Simulation summary

At the DFT (PBEsol) level, MgSb₄O₈ (P-1) shows a calculated smallest direct gap of 1.864 eV.
According to DFT (PBEsol), Cs₂RbZn₁₂As₉ (Cmmm) has a volume of 22.3 Å³ per atom.
According to r2SCAN meta-GGA, Ti2Ni6B (Fm-3m) has a density of 7.605 g/cm³, a mean distance to the nearest neighbour of 2.089 Å, a lattice constant a of 7.372 Å and a mean distance from the Ni site to its first shell of neighbours of 1.940 Å.
At the mBEEF level, MnZn₁₂ (Im-3) shows a net moment of 0.28 μB per atom.
At the DFT (PBEsol) level, YSc₂InN₄ (Pmmm) shows a lowest optical phonon at the zone centre (negative if imaginary) of 105.9 cm⁻¹.
At the optPBE-vdW level, Ni8SbP2 (C2/m) shows a volume of 12.4 Å³ per atom.
Experiment gives unstrained NaCuSe (P4/nmm) a volume of 19.11 Å³/atom (diffraction). At the DFT (PBEsol) level, NaCuSe (Cmme) ((001) biaxial strain, ε = +1%) shows a volume of 24.2 Å³ per atom.
At the r2SCAN meta-GGA level, Zn3InFeO6 (R3m) (remark: doubtful) shows a volume of 12.0 Å³ per atom.
At the r²SCAN+D3(BJ) level, Zr₂SnTiTe₈ (C2/m) (+3% (001) biaxial strain, out-of-plane dimension fixed) (remark: doubtful) shows an energy relative to the unstrained cell of 13.62 meV/atom.
Measurements on Fe3Si (Fm-3m) find a formation enthalpy of -93.8 kJ/mol (298 K). At the r2SCAN meta-GGA level, Fe3Si (Fm-3m) shows an energy of formation of -0.21 eV per atom.
According to r2SCAN meta-GGA, LaCrCl₂F₄ (I4/mmm) (ferromagnetic) has a volume of 22.9 Å³ per atom.
At the PBEsol+D3(BJ) level, Mg2SeS (P-4m2) (-3% uniaxial strain along [100]) shows an energy relative to the unstrained cell of 3.302 meV/atom and a uniaxial stress, positive in tension of -1.467 GPa.
At the HSE06 hybrid DFT level, Fe₁₄AlSn (Cmmm) shows a density of states within about 0.4 eV of the Fermi level of 0.334 states/eV per atom, a spin polarisation near the Fermi level of -45.86 % and a largest spin moment on one atom of 3.041 μB.
According to OFR2, PtTa2Te6 (C2/m) (at 0.5 GPa) has a density of states within about 0.2 eV of the Fermi level of 0.451 states/eV per atom.
At the MACE-MPA-0 (machine-learned potential) level, WCo4NiSi9 (R3m) shows a shear modulus (Hill average) of 68.94 GPa, a Young's modulus (Hill average) of 183.8 GPa, an elastic constant C11 of 281.8 GPa, an elastic constant C12 of 137.5 GPa, an elastic constant C13 of 126.3 GPa and an elastic constant C33 of 307.9 GPa.
Measurements on unstrained Ti2N (I41/amd) find a volume of 12.58 Å³/atom (diffraction). According to r2SCAN meta-GGA, δ′-dititanium nitride (I4₁/amd) ((110) biaxial strain, ε = +0.75%) has a volume of 12.7 Å³ per atom.
According to rVV10, CH₆F₆N₃P (R-3m) has a calculated smallest direct gap of 4.737 eV.
At the DFT-LDA level, Ca2MgHg4Ga3 (P-4m2) (on the lattice of Ca2MgAu4Ga3) shows a calculated band gap of 0.00 eV.
At the PBEsol+DMFT level, Cu₂MnHfS₄ (I-42m) (+2% (010) biaxial strain, out-of-plane dimension fixed) shows a largest lasting moment of a d shell in the paramagnet of 4.785 μB and a largest instantaneous moment of a d shell of 4.808 μB.
At the HSEsol level, a sheet of Zr2S3Se shows a calculated band gap of 1.56 eV.
According to HSE06 hybrid DFT, TiPt₃Li₂ (Cmmm) (in the unit cell of TiPt₃Au₂) has a density of states within about 0.2 eV of the Fermi level of 0.341 states/eV per atom.
According to HSE06 hybrid DFT, Sc₂Cu₂Al₂InSn (Cmmm) (+2.25% (100) biaxial strain, out-of-plane dimension fixed) has a calculated band gap of 0.00 eV.
At the HSE06 hybrid DFT level, hexagonal SrNiO3 (P63/mmc) (+1.5% uniaxial strain along [1-100]) shows a mean transverse strain of -0.283 %.
At the PET-OMAD-S (machine-learned potential) level, Cd₂MgSSe₂ (P-3m1) shows a shear modulus (Hill average) of 34.39 GPa, a Young's modulus (Hill average) of 88.36 GPa, an elastic constant C11 of 113.0 GPa, an elastic constant C12 of 43.43 GPa, an elastic constant C13 of 48.37 GPa and an elastic constant C33 of 109.5 GPa.